Computed values

| Crystal | Symmetry | Case | Theory | Remark | Result | experiment |
|---|---|---|---|---|---|---|
| monoclinic PdCrO2 | C2/m | - | PET-OMat-S (machine-learned potential) | - | volume per atom 12 Å³/atom | - |
| orthorhombic SiO2 | Ima2 | under uniaxial strain of +2% in the [100] direction | non-SCC DFTB (tight binding) | - | volume per atom 17 Å³/atom | unstrained SiO2 (P3121): volume 12.62 Å³/atom (diffraction) |
| TaNbV2O10 | Pm | at 5 GPa | revPBE | doubtful | effective mass of electrons 1.75 mₑ | - |
| tetragonal MnPtAs | P4_2/mmc | - | r2SCAN | - | density 9.861 g cm⁻³; average nearest-neighbor distance 2.617 Å; lattice parameter a 4.107 Å; lattice parameter c 6.488 Å; average As-site bond length (10 nearest neighbors) 2.857 Å | - |
| cubic LaAlO3 | Pm-3m | - | optB88-vdW | - | heat of formation -3.7 eV per atom | LaAlO3 (perovskite, R-3c): formation enthalpy -1801.6 kJ/mol (298 K) |
| trigonal ordered In0.75Ga0.25N | P3m1 | +1% biaxial strain parallel to (0001), zero out-of-plane strain | PBEsol | - | average nearest-neighbor distance 2.085 Å; d_min(Ga–first shell) 1.936 Å; maximum distance from Ga to its first-shell neighbors 2.085 Å | - |
| monoclinic ordered TiSi0.625Ge0.375 | Pm | - | PBEsol | - | d_min(Si–first shell) 2.572 Å; maximum distance from Si to its first-shell neighbors 3.127 Å | - |
| tetragonal Ni2MnFe | P4/mmm | - | r2SCAN | - | calculated energy gap 0.0 eV | - |
| tetragonal Sr6SiN2S | P4/mmm | - | r2SCAN0 | - | calculated minimum direct energy gap 1.603 eV | - |
| hexagonal ordered Si0.5Ge0.5 | P6_3mc | -4.5% biaxial strain parallel to (0001) | Tersoff (force field) | - | volume per atom 20 Å³/atom | - |
| orthorhombic ordered Cd0.5Hg0.5S0.25Se0.25Te0.5 | Pmm2 | - | PET-OMat-S (machine-learned potential) | - | lowest zone-center optical phonon frequency (negative if imaginary) 20.20 cm^-1 | - |
| tetragonal KScSn2O6 | P4/mmm | pressure: 12 GPa | r2SCAN | - | calculated minimum direct energy gap 3.049 eV | - |